Simulation summary

monoclinic GeSi3O8 (space group C2, No. 5) by mBJ → hole conductivity effective mass (directional harmonic mean) 3.284 m0
NiAl2 (space group Fm-3m) by SevenNet-0 (machine-learned potential) → VRH shear modulus G 42.77 GPa, E_Hill 115.3 GPa, elastic stiffness c11 189.3 GPa, elastic stiffness c12 95.39 GPa, elastic stiffness c44 40.17 GPa, VRH Poisson's ratio 0.348
monoclinic Nb2Sr3S7 (space group C2/m, No. 12) by DFT-PBEsol → theoretical density 4.058 g/cm^3, average nearest-neighbor distance ⟨dNN⟩ 2.558 angstrom, length of lattice vector a 6.721 angstrom, b lattice parameter 6.719 angstrom, cell length c 12.65 angstrom, conventional-cell β 105.4 degrees
trigonal AlGaPSb (space group P3m1, No. 156) by DFT (LDA) → calculated smallest direct gap 0.255 eV
orthorhombic Al8Cu3Co3Rh2 (space group Pmm2, No. 25) by DFT-PBEsol → magnetic moment 0.04 μB per atom
trigonal S (space group P3_121, No. 152), 1.5 GPa by PBE+D3(BJ) → atomic volume 21.1 Å³ per atom; vs measured: S (Fddd) at ambient pressure: volume = 25.76 Å³/atom (298 K, diffraction)
orthorhombic NiTi2Si3 (space group C222, No. 21) by PET-OMat-S (machine-learned potential) → lowest ω_opt(Γ) (< 0 if imaginary) -49.93 1/cm
Nb8C3N5 (space group Pmmm) by DFT-PBE → maximum first-shell Nb–neighbour separation r_max 2.280 angstrom
rhombohedral GaAlSc2O6 (space group R3, No. 146), biaxially strained by +2.4% in the (0001) plane by GLLB-SC → calculated band gap 7.03 eV
trigonal GaCuO2 (space group P3m1, No. 156) by LDA+U → D(E) averaged from about 0.2 eV below to about 0.2 eV above EF 0.289 states/eV per atom, mean Fermi velocity ⟨vF⟩ 1.564 10⁵ m/s, electron spin polarization in an energy window around EF -38.29 %, largest single-site spin moment (m_max) 0.108 μB
rhombohedral ZnHgSeTe (space group R3m, No. 160), biaxially strained by -2% in the (10-10) plane by DFT-PBEsol → calculated band gap 0.00 eV
beta-Ga2O3 (space group C2/m), +3% uniaxial strain along [100] by HSE06@PBE → calculated band gap 3.89 eV; vs measured: unstrained Ga2O3 (C2/m): band gap = 4.9 eV (bulk)
HfZr3O8 (space group P1), -3% uniaxial strain along [001] by HSE06@PBE → calculated smallest direct gap 5.725 eV
trigonal AlGa2As3 (space group P3m1, No. 156), biaxially strained by -1.5% in the (0001) plane by GFN1-xTB (tight binding) → atomic volume 22.7 Å³ per atom
monoclinic WTi3Si8 (space group Cm, No. 8) by DFT-PBE → formation energy -0.40 eV atom⁻¹
monoclinic SnIn2Ag2 (space group Cm, No. 8), +2% biaxial strain parallel to (100), zero out-of-plane strain by DFT-PBEsol → average nearest-neighbor distance ⟨dNN⟩ 3.002 angstrom, shortest bond length from In to its first coordination sphere 2.967 angstrom, maximum first-shell In–neighbour separation r_max 3.552 angstrom
CuSeS (space group Pca21), +1% biaxial strain in the (001) plane by WC → calculated band gap 0.00 eV; vs measured: unstrained CuSeS (phase not stated): band gap = 0 eV (a metal, no gap)
monoclinic Sn2GeSi3N8 (space group Pm, No. 6), biaxially strained by -1% in the (010) plane by DFT-PBE → maximum first-shell N–neighbour separation r_max 2.065 angstrom, (010) out-of-plane strain 0.369 %
AgBSi (space group P63/mmc) by DFT-PBEsol → atomic volume 13.8 Å³ per atom
rhombohedral Zn3Mg2S4Se (space group R3m, No. 160) by PET-OMat-S (machine-learned potential) → formation energy -1.00 eV atom⁻¹
triclinic ZnMg3Ge2Si2N8 (space group P1, No. 1) by PET-OMat-S (machine-learned potential) → atomic volume 11.4 Å³ per atom
MoP (space group Pnma) by DFT-PBE → atomic volume 14.6 Å³ per atom; vs measured: MoP (P-6m2): volume = 14.35 Å³/atom (diffraction)
MnP-type IrSi by DFT-PBE (remark: doubtful: it includes the strain energy of another functional's geometry) → formation energy -0.67 eV atom⁻¹; vs measured: formation enthalpy = -133.89 kJ/mol
monoclinic Ga2InAl5Sb2As6 (space group Pm, No. 6), -2% uniaxial deformation along [010] by DFT-PBEsol → length of lattice vector a 5.884 angstrom, b lattice parameter 4.057 angstrom, cell length c 16.57 angstrom, theoretical density 4.544 g/cm^3, average nearest-neighbor distance ⟨dNN⟩ 2.489 angstrom, shortest bond length from In to its first coordination sphere 2.591 angstrom
tetragonal Ru4Nb3Ti (space group P4/mmm, No. 123) by SevenNet-0 (machine-learned potential) → atomic volume 15.8 Å³ per atom
trigonal Sr2BaO3 (space group P-3m1, No. 164) by RPBE (remark: doubtful: it includes the strain energy of another functional's geometry) → formation energy -2.43 eV atom⁻¹
rhombohedral Bi2Te3 (space group R-3m, No. 166) by HSEsol → calculated smallest direct gap 0.558 eV; vs measured: smallest direct gap = 0.18 eV
cubic Mn2MgSe4 (space group Fd-3m, No. 227), moments aligned ferromagnetically by DFT (r2SCAN) (remark: doubtful: it includes the strain energy of another functional's geometry) → formation energy -0.76 eV atom⁻¹
monoclinic LiInS (space group C2/m, No. 12) by DFT-PBEsol → D(E) averaged from about 0.4 eV below to about 0.4 eV above EF 0.142 states/eV per atom
SnSe, sheet by DFT-PBE → calculated band gap 1.10 eV
GeC, two-dimensional crystal, +0.8% uniaxial strain along the shortest lattice vector by PBE+D3 (remark: without LO-TO splitting) → highest phonon wavenumber at q = 0 (without LO–TO splitting) 817 1/cm
orthorhombic AsTaO4 (space group Pmn2_1, No. 31) by WC (remark: doubtful: it includes the strain energy of another functional's geometry) → formation energy -2.00 eV atom⁻¹